When ordered AlP₀.₅Sb₀.₅ (R3̄m, #166) is calculated with GGA-PBEsol, the density of states at the Fermi energy is 0.367 states/eV per atom. When beta-quartz GeO₂ is calculated with rigid-ion Morse (force field), the E − E(Fd3̄m) is -24.73 meV/atom. We ran PBE+U on Gd₂Fe₁₂Si₇ (P6̄, #174) and found that its total magnetic moment per atom is 0.15 Bohr magnetons per atom. We ran GGA-PBEsol on TaTiSi₂ (R3̄m, #166) and found that its formation enthalpy is -0.31 eV per atom. When HfVO₄ (Cmmm, #65) is calculated with PBE+U, the largest on-site spin moment is 1.030 μB. We ran GGA-PBE on Ru (Fm-3m) and found that its V/N is 14.0 Å3/atom. When Ru (P63/mmc) is measured, the volume is 13.55 Å³/atom (diffraction). We ran GGA-PBE on α-Co and found that its density of states within about 0.2 eV of the Fermi energy is 0.899 states/eV per atom, its degree of spin polarisation around E_F is -65.72 %, its VRH shear modulus G is 105.0 GPa, its isotropic Young's modulus in the Voigt–Reuss–Hill (VRH) scheme is 270.9 GPa, its elastic stiffness coefficient c11 is 360.7 GPa and its elastic stiffness coefficient c12 is 170.6 GPa. As measured, Co (P63/mmc) has a shear modulus of 78.5 GPa (298 K), a Young's modulus of 206 GPa (hcp), a C11 of 307 GPa (hcp) and a C12 of 165 GPa (single crystal, 298 K). We ran Stillinger-Weber (force field) on Cd₃ZnS₂Se₂ (Pm, #6) (biaxially strained by +2.4% in the (001) plane) and found that its V/N is 25.8 Å3/atom. When BaSrTi₂O₆ (Pm, #6) is calculated with BLYP, the hole eff. mass (directional harmonic avg.) is 1.528 m₀. When BaCaTi₂O₆ (P4mm, #99) (biaxially strained by -2% in the (001) plane) is calculated with rigid-ion Morse (force field) (remark: doubtful: it relaxed to a cell whose proportions differ from the given one's by over 8%), the V/N is 11.9 Å3/atom. When Na2EuIn4 (Cmcm) is calculated with PBE+U, the largest on-site spin moment is 6.760 μB. When ZrSiC₂ (P3m1, #156) is calculated with GGA-PBE, the calculated lowest direct bandgap is 0.878 eV. When KGaSTe (R3m) is calculated with GGA-PBEsol, the density is 3.296 g/cc, the mean nearest-neighbour distance is 2.482 Å, the cell length a is 4.306 Å, the c-axis length is 25.27 Å and the average nearest-neighbor distance at the 3-coordinate K site is 2.914 Å. We ran GGA-PBE on MgZn4S5 (R3m) (-1.5% biaxial strain in the (0001) plane) and found that its min. optical phonon freq. at Γ (imag. as negative) is 42.95 cm-1, its average ε_∞ is 5.510, its long-wavelength refractive index n_∞ averaged over polarisation directions is 2.347 and its optical anisotropy Δn (n_e − n_o) is 0.004. We ran TPSS on Al₂S₂Te (I4₁md, #109) and found that its electron band mass is 0.48 m₀. We ran LDA on BaSrZr₂O₆ (P4/mmm, #123) (ε_biax = -4.5% in the (001) plane, all other strains zero) and found that its total energy per atom referenced to zero strain is 91.09 meV/atom and its average in-plane stress (tensile positive) is -25.98 GPa. We ran GFN1-xTB (tight binding) on InGaN2 (P3m1) (-1% biaxial strain in the (0001) plane) and found that its V/N is 14.8 Å3/atom. When TaVN₂ (P3m1, #156) (ε_biax = -3% in the (0001) plane, all other strains zero) is calculated with GGA-PBE, the mean nearest-neighbour distance is 1.878 Å, the shortest Ta–neighbor distance in the first coordination shell is 1.986 Å and the maximum distance from Ta to its first-shell neighbors is 2.098 Å. When CuCd (Pm3̄m, #221) (biaxially strained by +1.5% in the (001) plane) is calculated with optB88-vdW, the V/N is 16.4 Å3/atom. We ran LDA on BaBiO₂Cl (Cmcm, #63) (ε_biax = +2% in the (001) plane, all other strains zero) and found that its hole eff. mass (directional harmonic avg.) is 2.679 m₀, its total energy per atom referenced to zero strain is 5.246 meV/atom and its average in-plane stress (tensile positive) is 1.942 GPa. We ran LDA on Zr₅C₃Si₂ (R3̄m, #166) (under an applied pressure of 3 GPa) (remark: doubtful: the average over energy may be far from the value at the Fermi level itself, and can even change the other way) and found that its density of states within about 0.2 eV of the Fermi energy is 0.281 states/eV per atom. We ran GGA-PBEsol on LiCaCu₄ (Cmmm, #65) (ε_biax = +1.5% in the (100) plane, all other strains zero) and found that its calculated VBM–CBM gap is 0.00 eV. We ran PET-OMat-S (machine-learned potential) on ordered Hf₀.₅Zr₀.₅Ga₃ (I4mm, #107) and found that its bulk elastic modulus is 93 GPa. When Pb₂HfTiO₆ (P4/mmm, #123) is calculated with PBE0, the calculated VBM–CBM gap is 3.54 eV. We ran rev-vdW-DF2 on TiSnS₄ (P6̄m2, #187) and found that its density of states within about 0.2 eV of the Fermi energy is 0.550 states/eV per atom. We ran PBE+D3(BJ) on Hf2SSe3 (P3m1) (+2% biaxial strain in the (0001) plane) and found that its ε_⊥ (normal to the (0001) plane) is -0.833 %. When ordered Sn₀.₃₇₅Si₀.₆₂₅ (P3m1, #156) is calculated with GGA-PBE, the V/N is 25.9 Å3/atom. When In4S3Te3 (Cm) (-3% biaxial strain in the (100) plane, other dimensions held) is calculated with vdW-DF-cx, the calculated VBM–CBM gap is 0.00 eV. When Zr₂Mo₃C₃Sn₂ (P3m1, #156) is calculated with GGA-PBE, the V/N is 18.1 Å3/atom. When Fe₂CoPtB₂ (Pma2, #28) is calculated with r2SCAN+rVV10, the total magnetic moment per atom is 1.04 Bohr magnetons per atom. We ran GGA-PBE on NaTl-type LiIn (remark: without LO-TO splitting) and found that its highest optical phonon frequency at Γ is 261 cm-1. When SrAu₂O₄ (I4₁/a, #88) is calculated with GGA-PBEsol (remark: doubtful: it includes the strain energy of another functional's geometry), the formation enthalpy is -1.20 eV per atom.